Calculations on Al3Ge (space group P63/mmc, #194) with MACE-MPA-0 (machine-learned potential) yield an average volume per atom of 17 Å³/atom.
With LDA, we obtain for the double perovskite WMgSr2O6(100) surface (space group I4/m, #87) (slab thickness = 8.2 Å) a surface energy σ of 1.6 J m⁻².
With PBEsol, we obtain for TiRbCsF6 (space group P3m1, #156) an average volume per atom of 17 Å³/atom.
Calculations on SnGeO2 (space group P4/nmm) with LDA yield a calculated largest gap near E_F of 1.010 eV and a calculated occupied-unoccupied gap of 1.010 eV.
Calculations on the N-phase NbNaO3(11-20) surface (slab thickness = 5.4 Å) with LDA yield a surface energy σ of 1.0 J m⁻².
Calculations on the fcc Pd(110) surface (slab thickness = 16.4 Å) with PBEsol yield a density of electronic states g(E) within roughly 0.2 eV on either side of the Fermi level of 2.196 states/eV per atom.
With PBEsol, we obtain for the (001) surface of CuZn2As2O8 (space group P-1) (6.3 Å film) a largest atomic spin magnetic moment of 0.595 Bohr magnetons.
Calculations on the (100) surface of YTiGe (space group P4/nmm) (6.0 Å film) with LDA yield a density of electronic states g(E) within roughly 0.2 eV on either side of the Fermi level of 1.458 states/eV per atom.
Calculations on a 2D slab of 3R-MoSSe (space group R3m, #160) (2-layer slab) with SCAN (remark: doubtful) yield an ionization potential (IP) of 6.0 eV.
With PET-OMat-S (machine-learned potential), we obtain for the (001) surface of KFeSe2 (space group C2/c) (10.4 Å film) (remark: not the ground state) a surface energy σ of 0.4 J m⁻².
Calculations on the NbGaO4(010) surface (space group Cmmm, #65) (slab thickness = 13.4 Å) with PBEsol yield a surface energy σ of 0.3 J m⁻².
Calculations on the SiO2(110) surface (space group C2221, #20) (slab thickness = 4.3 Å) with HSEsol yield a conduction band minimum below the vacuum level of 2.3 eV. Experiment gives SiO2 (amorphous) an electron affinity of 0.9 eV (298 K).
With PBEsol, we obtain for the RbGeCl3(100) surface (space group P21/m, #11) (slab thickness = 16.4 Å) a surface energy σ of 0.1 J m⁻².
With PBE, we obtain for ordered Al0.5In0.5P (space group P-4m2, #115) a θ_D^el of 377.6 K.
With r2SCAN, we obtain for MgO (space group Fm-3m, #225) an average volume per atom of 9 Å³/atom. When it is measured, the volume is 9.44 Å³/atom (diffraction).
With r2SCAN, we obtain for a neutral C vacancy in Si4C3Ge (space group P-43m) (64-atom cell) (remark: doubtful) a density of electronic states g(E) within roughly 0.4 eV on either side of the Fermi level of 0.056 states/eV per atom.
With r2SCAN, we obtain for BaSe2 (space group C2/c) (remark: doubtful) a mean high-frequency relative permittivity of 6.302 and an isotropically averaged refractive index n(λ → ∞) of 2.510.
With PBEsol, we obtain for Si substituting for Ga (site 2 of 3) in InGa3B2P6 (space group P3m1) (1 in 9) a lattice constant a of 3.647 Å, a cell length c of 18.55 Å, an average bond length at the dopant site (4 nearest neighbors) of 2.235 Å and an atomic volume change ΔΩ/Ω_0 of -0.397 %.
With MACE-MPA-0 (machine-learned potential), we obtain for the ordered AlP0.5Sb0.5(11-20) surface (space group R3m, #160) (slab thickness = 4.1 Å) a surface energy σ of 0.5 J m⁻².
With HSE06@PBE, we obtain for the ordered Sn0.5Ge0.5Se0.5Te0.5(11-20) surface (space group R3m, #160) (slab thickness = 6.3 Å) a conduction band minimum below the vacuum level of 4.0 eV.
Calculations on the (010) surface of Ti5Nb (space group Cm) (5.7 Å film) with r2SCAN yield a density of electronic states g(E) within roughly 0.2 eV on either side of the Fermi level of 1.327 states/eV per atom.
Calculations on the ordered In0.2Ga0.8(100) surface (space group P4/nbm, #125) (slab thickness = 11.4 Å) with PBEsol yield a surface energy σ of 0.7 J m⁻².
With PET-OMat-S (machine-learned potential), we obtain for the (100) surface of PtPdSn8 (space group C222) (9.8 Å film) a surface energy σ of 0.6 J m⁻².
With PBE+D3(BJ), we obtain for a neutral Al vacancy (next to 1 Al and 3 S) in Al2SeS (space group P-6m2) (under +1.5% of biaxial strain in the (0001) plane (on the ordered crystal's own axes), 32-atom cell) (remark: doubtful) a total spin magnetic moment of the cell of 1 Bohr magnetons.